Calculated properties

Measurements on ZnS (R3m) find a volume of 19.85 Å³/atom (15-layer polytype, diffraction). According to GGA-PBEsol, 15R-ZnS has a V/N of 19 Å³ per atom.

When unstrained Bi2S3 (Pnma) is measured, the volume is 25.35 Å³/atom (diffraction). According to SevenNet-0 (machine-learned potential), Bi₂S₃ [R3̄c] (+1.6% uniaxial strain along [0001]) has a V/N of 28 Å³ per atom.